tantalum vanadium oxide (TaVO5) [#26] by r2SCAN meta-GGA (remark: doubtful) → harmonic mean of the directional hole effective masses 3.632 m0
PdNi intermetallic [#187] by DFT (PBEsol) → density of electronic states g(E) within roughly 0.2 eV on either side of the Fermi level 1.940 states/eV per atom, Fermi-surface average of v_F 2.180 10⁵ m/s, spin polarisation in the vicinity of the Fermi level -81.78 %, largest on-site spin moment 0.852 Bohr magnetons
Li4CuAsF3 [#191] by WC → density of electronic states g(E) within roughly 0.2 eV on either side of the Fermi level 0.453 states/eV per atom
ordered W0.5Mo0.5Al5 [#149], shear strain of +2.25% between the [11-20] and [1-100] directions by DFT (PBE) (remark: doubtful) → E_strain 2.025 meV atom⁻¹
cobalt nickel germanide (CoNiGe2) [#25] by DFT (PBEsol) → volume 12.6 Å^3/atom
rutile stannic oxide, +3.6% biaxial strain parallel to (001) by BLYP → volume 14.1 Å^3/atom [measured: unstrained SnO2 (P42/mnm): volume 11.91 Å³/atom (diffraction)]
CdZn4S4Se [R3m], +6.75% shear strain between [1-100] and [0001] by DFT (PBE) (remark: doubtful: the differences between the cells may be largely numerical noise or rounding) → CBM effective mass 0.14 m0
hcp aluminum [#194] by MACE-MPA-0 (machine-learned potential) → softest optical mode frequency at q = 0 (negative if unstable) 125.6 1/cm
tantalum molybdenum selenide (TaMoSe4) [#6], same cell size and shape as TaMoS4 by rev-vdW-DF2 → calculated bandgap 0.00 eV
LuNbO4 [P2/c], +0.75% biaxial strain in the (001) plane by r2SCAN meta-GGA → E_strain 0.907 meV atom⁻¹, mean in-plane stress σ_∥ (positive = tensile) 2.127 GPa
CsKWF6 [P42/mmc] by WC → volume 18.9 Å^3/atom
rock-salt zinc telluride [#225] by PW91 → density of electronic states g(E) within roughly 0.2 eV on either side of the Fermi level 0.511 states/eV per atom, Fermi-surface average of v_F 6.214 10⁵ m/s